Simulation summary

compound, space group, case, functional, remark, result, experimental value
CoPt3Ge4 (cobalt platinum germanide), "Pm, No. 6", -1.6% biaxial strain parallel to (010), PBE, -, volume per atom 15.7 Å³ per atom, -
TaNbC2 (tantalum niobium carbide), "P-6m2, No. 187", -, r2SCAN, -, lowest zone-centre optic mode frequency (negative when imaginary) 154.2 cm-1, -
Ni5Ge3, C2/c, -, PBEsol, -, volume per atom 12.0 Å³ per atom, -
Pb2Ge3C5, "C2, No. 5", -, PBE, -, volumetric mass density 7.908 g/cm3; average distance from each atom to its closest neighbor 2.056 Å; lattice parameter a 10.84 Å; lattice parameter b 4.894 Å; lattice parameter c 7.676 Å; β (conventional cell) 134.4 degrees, -
Y2Sc3Al2N7 (yttrium scandium aluminum nitride), "R3m, No. 160", -0.5% biaxial strain parallel to (0001), PET-MAD-S 1.6+D3(BJ) (machine-learned potential), -, volume per atom 11.1 Å³ per atom, -
BeBrCl, "Ima2, No. 46", "+2% strain along [001], no Poisson relaxation", r2SCAN+D3(BJ), -, theoretical minimum direct band gap 6.491 eV, -
Si5C4Ge, "P3m1, No. 156", -, LDA, -, DOS within ~0.2 eV of EF 0.135 states/eV per atom, -
cubic RbCdF3, Pm-3m, -, PBEsol, -, lowest zone-centre optic mode frequency (negative when imaginary) 54.28 cm-1; average high-frequency dielectric constant 2.473; directionally averaged long-wavelength refractive index 1.573; double refraction (ne − no) 0.000, -
intermetallic Ba2Eu2Al5, "P6_3/mmc, No. 194", -, PBE+U, -, volume per atom 29.4 Å³ per atom, -
VRuSi, P31m, on the lattice of WRuSi, PBEsol, -, average distance from each atom to its closest neighbor 2.447 Å; average nearest-neighbor distance at the 15-coordinate V site 2.880 Å, -
MoFe2Al, Fm-3m, -, SevenNet-0 (machine-learned potential), not the ground state; without LO-TO splitting, highest optical phonon frequency at Γ 314 cm-1, -
pyrite-type palladium diarsenide, -, -, PBE, without LO-TO splitting, highest optical phonon frequency at Γ 249 cm-1, -
Si2CGe, "Pm, No. 6", -1.5% biaxial strain parallel to (001), PET-MAD-S 1.6 (machine-learned potential), -, ΔE vs. the undeformed cell 6.251 meV/atom; ⟨σ∥⟩ (tension positive) -4.553 GPa, -
CdZn3S4, Pm, -1.6% biaxial strain in the (100) plane, PBEsol, -, lowest zone-centre optic mode frequency (negative when imaginary) 47.79 cm-1; average high-frequency dielectric constant 6.109; directionally averaged long-wavelength refractive index 2.472, -
β-nickel monoaluminide, -, -, LDA, -, volume per atom 11.3 Å³ per atom, volume 11.96 Å³/atom (diffraction)
K2CdSe2O6, "R-3m, No. 166", +0.5% biaxial strain parallel to (0001), HSE06@PBE, -, theoretical minimum direct band gap 5.300 eV, -
hafnium silicate (HfSiO4), "F-43m, No. 216", -, PBEsol, -, average high-frequency dielectric constant 2.235; directionally averaged long-wavelength refractive index 1.495; double refraction (ne − no) 0.000, HfSiO4 (phase not stated): electronic permittivity 3.8
Pt2CuAl, P4/mmm, +3% uniaxial strain along [110], PET-OMAD-S (machine-learned potential), -, volume per atom 13.7 Å³ per atom, -
Fe5NiSnGe (iron nickel tin germanide), "Amm2, No. 38", -, PET-OMat-S (machine-learned potential), -, formation energy from the elements -0.02 eV atom⁻¹, -
Ta2Nb2WSi5, R-3m, -, PBE, -, DOS within ~0.2 eV of EF 0.640 states/eV per atom, -
B1 zirconium nitride, -, -, rSCAN, -, DOS within ~0.2 eV of EF 0.317 states/eV per atom; mean Fermi speed 10.62 10⁵ m/s, -
LiMg7, P-6m2, +1% biaxial strain in the (0001) plane, CHGNet 0.3.0 (machine-learned potential), -, ΔE vs. the undeformed cell 0.739 meV/atom; ⟨σ∥⟩ (tension positive) 0.524 GPa, -
copper(II) bromide (CuBr2), "P-3m1, No. 164", -, r2SCAN+rVV10, -, DOS within ~0.2 eV of EF 0.996 states/eV per atom; mean Fermi speed 1.782 10⁵ m/s; spin polarization near the Fermi level -99.69 %; maximum spin magnetic moment on a single atom 0.463 Bohr magnetons, "CuBr2 (C2/m): ordered moment 0.39 μB (for Cu, 1.8 K, neutron powder diffraction)"
beta-silicon nitride, "P6_3/m, No. 176", under uniaxial strain of +3% in the [11-20] direction, PET-MAD-S 1.6 (machine-learned potential), -, ΔE vs. the undeformed cell 8.984 meV/atom; applied uniaxial stress (σ > 0 for tension) 9.451 GPa, -